zinc chloride, nanosheet | DFT-r2SCAN | calculated minimum vertical band gap 5.393 eV
HfZrIn6 (P4/nmm) | DFT-r2SCAN | ΔH$_{f}$ -0.2 eV/atom
In$_{3}$Al$_{3}$P$_{2}$As$_{4}$ (P3m1, trigonal), +1.5% (0001) biaxial strain | DFT-r2SCAN | atomic volume 25 Å³/atom
tungsten disilicide (Cmcm, orthorhombic) | OFR2 (remark: doubtful: it includes the strain energy of another functional's geometry) | ΔH$_{f}$ 0.0 eV/atom; vs measured: WSi2 (I4/mmm): formation enthalpy -91.8 kJ/mol, or -0.317 eV/atom
MgHgSeTe (P3m1, trigonal) | PET-MAD-S 1.6 (machine-learned potential) | ΔH$_{f}$ -0.7 eV/atom
PdAgSn$_{6}$ (R-3, rhombohedral) | MACE-MPA-0 (machine-learned potential) | C44 5.37 GPa | Poisson's ratio from the Hill-averaged bulk and shear moduli 0.442 | aggregate compressional wave velocity V$_{P}$ 2.682 km s⁻¹ | S-wave velocity of the polycrystalline material 0.866 km s⁻¹ | Debye temperature derived from elastic moduli 99.82 K
Ru2Pt7 (P-31m) | DFT-r2SCAN | ΔH$_{f}$ 0.0 eV/atom
C$_{10}$H$_{4}$Cl$_{5}$NO$_{2}$S (P-1, triclinic) | rev-vdW-DF2 | atomic volume 15 Å³/atom; vs measured: volume 15.86 Å³/atom (294 K, diffraction)
Sn2ZrS3Te3 (P3m1), +1.6% uniaxial strain along [11-20] | r²SCAN+rVV10 | average strain perpendicular to the loading direction -0.462 %
ScAgHfSe4 (Imma) | PBEsol0 | calculated bandgap energy 1.7 eV
tungsten diselenide (P-6m2, hexagonal), under 4 GPa | DFT (LDA) | hole eff. mass (directional harmonic avg.) 1.115 m0; vs measured: WSe2 (1H monolayer, P63/mmc): hole mass 0.42 m_e (monolayer, doped, scanning SET compressibility)
ZnHg4SeTe4 (Imm2) | PET-OMAD-S (machine-learned potential) | modulus of rigidity (Hill average) 13.79 GPa | isotropic Young's modulus in the Voigt–Reuss–Hill (VRH) scheme 37.43 GPa | Poisson's ratio from the Hill-averaged bulk and shear moduli 0.357 | aggregate compressional wave velocity V$_{P}$ 2.868 km s⁻¹ | S-wave velocity of the polycrystalline material 1.352 km s⁻¹ | Debye temperature derived from elastic moduli 142.6 K